First-principles data

Formula, Space group, System, Theory, Remark, Total magnetic moment per atom [Bohr magnetons per atom], experiment
pyrochlore Lu2V2O7, Fd-3m, spins ferromagnetic, PBEsol, -, 0.18, "Lu2V2O7 (Fd-3m): net moment = 0.176 μB/atom (at 5 K, by magnetisation measurements, on a polycrystal)"
CuS2O7, P-1, at 9 gigapascals, PBEsol, doubtful: the cell isn't fully relaxed, 0.10, -
CoIn2TiO6, R3, -, HSE12s, -, 0.30, -
Fe3Co2Ga3, R3m, at 3 GPa, optPBE-vdW, -, 0.55, -
Co4Pd4Ni, I4/mmm, -, mBEEF, -, 1.07, -
Fe2Pd3Ni3, Pmmm, -, LDA, -, 1.13, -
Cr4Co2CAs, P-3m1, same cell size and shape as Cr4Zn2CAs, LDA, -, 0.00, -
BaLaFeTaO6, I-4, -2.4% uniaxial strain along [100], r2SCAN, -, 0.40, -
W2CrMn, Fm-3m, on the lattice of Nb2CrMn, r2SCAN, -, 0.44, -
CdMnTe2, Cm, -, r2SCAN, -, 0.00, -
Co2PdCu2, C2/m, -, PBEsol, -, 0.68, -
FeNbF6, Fm-3m, (111)-layered antiferromagnetic order, vdW-DF2, -, 0.00, -
Fe2CoPt3, Cmmm, at 10 gigapascals, r2SCAN, -, 1.56, -
Mn2AlB2 MAB phase, Cmmm, biaxially strained by -1.2% in the (001) plane, HSE06, "doubtful: the run may have ended in a false, metastable or unconverged electronic or spin state", 0.20, -
UFe2P2, P4/nmm, biaxially strained by +1.5% in the (001) plane, LDA (VWN), -, 0.00, -
Ta3TiO8, I-42m, -, HSE06, -, 0.25, -